Calculated properties

Within rSCAN, an atomically thin sheet of PtTeS is found to have an E_vac − E_CBM of 4.48 eV.
A neutral Si vacancy in Ge3Si (P-6m2) (32-atom cell, Si-rich) was studied in GGA-PBEsol, where its ΔEf equals 2.10 eV.
B35 iron germanide was studied in GGA-PBE, where its net magnetization equals 0.69 μB per atom. When FeGe (cubic B20, P213) is measured, the saturation moment per atom is 0.5 μB.
Within GGA-PBE, a (100) slab of Ba2PdO3 (≈10 Å thick, Ba → Ca substitution at the outermost Ba sites) is found to have a DOS within ~0.2 eV of EF of 0.276 states/eV per atom.
lead dibromide (P42/mnm) was studied in GGA-PBEsol, where its calculated Eg^dir equals 2.528 eV. Measurements on PbBr2 (Pnma) find a band gap of 4.1 eV (8 K, two-photon excitation spectroscopy).
Within rigid-ion Morse (force field), magnesium metasilicate (R3c) is found to have a Voigt–Reuss–Hill shear modulus of 93.34 GPa, a Young's modulus (Voigt–Reuss–Hill average) of 243.6 GPa, a single-crystal elastic constant C11 of 423.3 GPa, a single-crystal elastic constant C12 of 174.7 GPa, a single-crystal elastic constant C13 of 97.70 GPa and a single-crystal elastic constant C33 of 324.2 GPa. When MgSiO3 (perovskite) is measured, the shear modulus is 177 GPa (single crystal, aggregate average, Brillouin spectroscopy). When MgSiO3 (phase not stated) is measured, the Young's modulus is 90 GPa (ceramic).
Within HSE06@PBE, the (010) face of SiGe (Ama2) (hydrogen-terminated film, 11.1 Å thick) is found to have a calculated Eg^dir of 1.744 eV.
wurtzite aluminum arsenide (P63mc) was studied in MS2 (remark: doubtful: it includes the strain energy of another functional's geometry), where its formation enthalpy equals -0.59 eV per atom. In the lab, AlAs (F-43m) shows a formation enthalpy of -120 kJ/mol, or -0.6 eV/atom.
A neutral Sb vacancy (next to 1 Al and 3 Ga) in Ga2AlSb3 (Cm) (30-atom cell, from the pure elements) was studied in r2SCAN+D4 (remark: doubtful: it includes the strain energy of another functional's geometry), where its ΔEf equals 3.61 eV.
CaFe2PAs (I4mm) was studied in GGA-PBE, where its a-axis length equals 3.898 angstrom, its lattice parameter c equals 10.23 angstrom, its mass density equals 5.507 g/cm3, its avg. NN distance rNN equals 2.397 angstrom and its closest atom–atom distance equals 2.192 angstrom.
A neutral Se-on-Sb antisite (next to 3 Se and 3 Te) in a sheet of BiSb3Se3Te3 (20-atom cell) was studied in GGA-PBEsol, where its thickness d from the bottommost to the topmost atom equals 7.556 angstrom, its mean outward displacement of first-shell atoms from the defect site equals 0.052 angstrom and its maximum atomic displacement in the host lattice equals 0.822 angstrom.
Within GGA-PBEsol, substitutional iodine on the selenium site (site 1 of 3) in Rb2GeSe3 (C2/m) (5.56% I-doped) is found to have a largest atomic spin magnetic moment of 0.135 Bohr magnetons.
The (010) face of NbPt2 (Immm) (d_slab = 5.9 Å) was studied in GGA-PBEsol, where its avg. NN distance rNN equals 2.741 angstrom, its film thickness (nucleus to nucleus) equals 3.870 angstrom and its closest atom–atom distance equals 2.704 angstrom.
A sheet of alpha-As2Te3 (C2/m) (1 layer) was studied in r2SCAN+D3(BJ), where its CBM effective mass equals 0.13 mₑ.
A neutral manganese monovacancy (site 1 of 2) in BiMn2SbO6 (R3) (supercell of 30 atoms) was studied in GGA-PBEsol, where its mean outward displacement of first-shell atoms from the defect site equals 0.226 angstrom and its maximum atomic displacement in the host lattice equals 0.674 angstrom.
Within MACE-MPA-0+D3(BJ) (machine-learned potential), an atomically thin sheet of InGaSe2 (P-3m1) (2-layer) is found to have a cleavage energy Ecl of 0.31 J m⁻².